Simulation summary

## As2 Nd1 Pd2 Sr1 [#44]
MACE-MPA-0 (machine-learned potential) results
K0: 76 GPa

## cubic GeTe [Fm-3m], at 2 GPa
DFT-LDA results
K0: 68 GPa
experimental value: GeTe (rhombohedral, R3m) at ambient pressure: bulk modulus 38.7 GPa (ceramic, 300 K, derived from ultrasonic sound velocities)

## CdSnCl6 [P312]
r2SCAN meta-GGA results
K0: 36 GPa

## S1 Se2 Y2 [#160]
SevenNet-l3i5+D3(BJ) (machine-learned potential) results
K0: 41 GPa

## Ag1 Co2 Mg6 [#164]
r2SCAN meta-GGA results
K0: 55 GPa

## Ba1 Bi1 K1 [#189]
PET-OMat-S (machine-learned potential) results
K0: 19 GPa

## TiCrPd4 [C2/m]
r2SCAN meta-GGA results
remark: not the ground state; doubtful
K0: 167 GPa

## F6 Mg1 Tc1 [#148]
PET-MAD-S 1.6 (machine-learned potential) results
K0: 22 GPa

## Ge5 S6 Sn1 [#10]
PET-OMat-S (machine-learned potential) results
K0: 61 GPa

## B6 Ca1 [#221], on the lattice of BaB6
r2SCAN meta-GGA results
K0: 109 GPa
experimental value: unstrained B6 Ca1 (Pm-3m): bulk modulus 170 GPa (powder, synchrotron XRD in a diamond anvil cell at room temperature)

## SrCuMnGe2 [I-4m2]
DFT-LDA results
K0: 83 GPa

## Li2 Na1 S6 Y3 [#12]
HSE06 hybrid DFT results
K0: 49 GPa

## CsTlSnF6 [P312]
SevenNet-l3i5 (machine-learned potential) results
K0: 16 GPa

## Ge1 O4 Ti1 [#141], on the lattice of ZrGeO4
DFT (PBEsol) results
K0: 106 GPa

## Cd3 Mg3 S2 Se4 [#156]
SevenNet-0 (machine-learned potential) results
K0: 46 GPa

## ordered CdSe0.2Te0.8 [#82]
DFT (PBEsol) results
K0: 43 GPa

## MgTaRuIr [F-43m]
r2SCAN meta-GGA results
K0: 234 GPa

## Y4PbPTe2 [Imma]
r2SCAN meta-GGA results
K0: 66 GPa

## Hf2 Mo1 [#12]
DFT (PBEsol) results
K0: 142 GPa

## Fe4 Ni1 [#87]
EAM (force field) results
K0: 162 GPa
experimental value: Fe0.8Ni0.2 (alloy, ε (hcp), P63/mmc): bulk modulus 171.8 GPa (high-pressure phase, extrapolated to zero pressure, diamond-anvil XRD)

## Ca2 Rh1 [#139]
PET-OMat-S (machine-learned potential) results
K0: 26 GPa

## Ca1 Cu6 La1 Y1 [#191]
PET-OMat-S (machine-learned potential) results
K0: 64 GPa

## Al1 Mo5 [#65]
r2SCAN meta-GGA results
K0: 233 GPa

## Ru7Co [Fm-3m]
HSE06 hybrid DFT results
K0: 346 GPa